Benchmark for C8H7ClFNO (Cc)

Volume. Calculations give 10.29 Å³/atom with r2SCAN+rVV10. Measurements give 11.09 Å³/atom (293 K, diffraction).